DFT results

We ran LDA+U on a two-dimensional structure of monoclinic MnC2O6 (P21/c) (2 layers) and found that its largest spin moment on one atom is 3.236 μB.

When a N substitutional on O (next to 1 Cd, 1 Mg and 2 Zn) in orthorhombic MgCdZnO3 (Cmc21) (8.33% N) is calculated with PBE (remark: doubtful), the largest spin moment on one atom is 0.449 μB.

When rhombohedral BaCo2AsPO8 (R3) is calculated with PBE, the largest spin moment on one atom is 2.587 μB and the energy of mixing from BaCo2As2O8 and BaCo2P2O8 in the R-3 structure is 2.606 meV/atom.

When a two-dimensional structure of CrBr3 (chromium(III) bromide) is calculated with r2SCAN, the largest spin moment on one atom is 2.811 μB.

When rhombohedral MnBi2Se2Te2 (R-3m) is calculated with PBE+D3(BJ), the largest spin moment on one atom is 4.270 μB.

When CsRbMnHgF6 (F-43m) is calculated with r2SCAN, the largest spin moment on one atom is 2.906 μB.

We ran PBEsol on a two-dimensional structure of W2MoReSe8 and found that its largest spin moment on one atom is 0.403 μB.

We ran PBEsol on a Cd substitutional on Al (site 2 of 2) in trigonal Al5GaN6 (P31m) (20% Cd) and found that its largest spin moment on one atom is 0.161 μB.

We ran LDA on the neutral Sn self-interstitial in trigonal ZrSn4S10 (P-3m1) (45-atom cell) and found that its largest spin moment on one atom is 0.000 μB.

We ran PBE+D3(BJ) on a sheet of TiPS3 (R-3) (3 layers) (remark: doubtful) and found that its largest spin moment on one atom is 0.478 μB.

When a two-dimensional structure of CrAsS4 is calculated with LAK (remark: not the ground state), the largest spin moment on one atom is 2.977 μB.

We ran rSCAN on a neutral P vacancy (next to 3 Al and 1 Ga) in orthorhombic Al7GaP4As4 (Pmm2) (32-atom cell) and found that its largest spin moment on one atom is 0.145 μB.

When the neutral Ba self-interstitial in orthorhombic BaThBr6 (Pmma) (32-atom cell) is calculated with PBE0, the largest spin moment on one atom is 0.314 μB.

When monoclinic Na2Cu2TeO6 (C2/m) is calculated with r2SCAN, the largest spin moment on one atom is 0.650 μB.

We ran PBEsol on wolframite-type manganese(II) molybdate (remark: not the ground state) and found that its largest spin moment on one atom is 3.730 μB.

We ran r2SCAN on monoclinic PbMnCl2I2 (P2/m) and found that its largest spin moment on one atom is 4.519 μB.

We ran PBE on a neutral H interstitial in M'-YTaO4 (P2/c) (24-atom cell) (remark: doubtful) and found that its largest spin moment on one atom is 0.423 μB.

When the (11-20) face of rhombohedral MnHgTe2 (R3m) (4.5 Å film) is calculated with PBEsol (remark: not the ground state), the largest spin moment on one atom is 4.152 μB.

We ran MS2 on spinel cadmium selenochromite (Fd-3m) and found that its largest spin moment on one atom is 2.802 μB.

When a two-dimensional structure of 2H-vanadium(IV) sulfide (1 layer) is calculated with PBE+D3(BJ), the largest spin moment on one atom is 0.857 μB.

When a Ba substitutional on K in cubic perovskite potassium trifluoronickelate (25% Ba) is calculated with LDA, the largest spin moment on one atom is 1.507 μB.

When the (110) face of cubic VNiSi (F-43m) (3.9 Å film) is calculated with WC, the largest spin moment on one atom is 1.083 μB.

When Sr2RuHfO6 (I4/m) is calculated with PBE, the largest spin moment on one atom is 1.338 μB.

When the (001) face of pseudobrookite iron(III) titanate (15.2 Å film) is calculated with PBE (remark: not the ground state), the largest spin moment on one atom is 3.617 μB.

When trigonal Rb2ZnNiCl6 (P-3) is calculated with LDA, the largest spin moment on one atom is 1.387 μB.

We ran LDA on α-VSO5 (P4/n) and found that its largest spin moment on one atom is 1.108 μB.

We ran PW91 on double perovskite strontium nickel molybdate (I4/m) and found that its largest spin moment on one atom is 1.595 μB. As measured, Sr2NiMoO6 (I4/m) has an ordered moment of 1.92 μB (for Ni, 2 K, neutron powder diffraction).

We ran PBEsol on a S substitutional on Br in cubic ordered KBr0.75Cl0.25 (Im-3m) (1 in 12) (remark: doubtful) and found that its largest spin moment on one atom is 0.696 μB.

We ran optB88-vdW on triclinic Al6InGeP6As2 (P1) (middle pair) and found that its largest spin moment on one atom is 0.000 μB.

When monoclinic Ca2TiMn2O8 (C2/m) is calculated with r2SCAN, the largest spin moment on one atom is 2.459 μB.

When monoclinic MnCdV2O7 (C2) is calculated with HSE06 (remark: not the ground state), the largest spin moment on one atom is 3.894 μB.

When a sheet of CrOBr is calculated with LDA, the largest spin moment on one atom is 2.770 μB.